DFT results

According to rev-vdW-DF2, Pb3CdO4 in P4mm has a volume of 19 Å³ per atom.

According to PBEsol, Mo5W2 in R-3m has a volume of 15 Å³ per atom.

At the PBEsol level, TiGeO4 in P63mc (remark: doubtful) shows a volume of 23 Å³ per atom.

At the SevenNet-0 (machine-learned potential) level, CoNaK2F6 in F-43m shows a volume of 16 Å³ per atom.

According to PET-OMat-S (machine-learned potential), Ga2AlAs3 in P3m1 has a volume of 24 Å³ per atom.

At the PET-OMat-S (machine-learned potential) level, CoAl2 in I4/mmm shows a volume of 13 Å³ per atom.

According to PET-OMat-S (machine-learned potential), ordered Ga0.2Al0.8P in Cm has a volume of 21 Å³ per atom.

At the r2SCAN level, Pd4S (tetrapalladium sulfide) in P-42_1c shows a volume of 15 Å³ per atom.

At the MACE-MPA-0 (machine-learned potential) level, InTe (indium monotelluride) in Fm-3m shows a volume of 31 Å³ per atom. When it is measured, the volume is 29.22 Å³/atom (diffraction).

According to PBE+D3(BJ), Cs2CdF4 in I4/mmm has a volume of 21 Å³ per atom.

At the PBE level, InGaScY3N6 in Cm shows a volume of 13 Å³ per atom.

At the PBE level, 3C-silicon carbide shows a volume of 10 Å³ per atom. When SiC (F-43m) is measured, the volume is 10.35 Å³/atom (diffraction).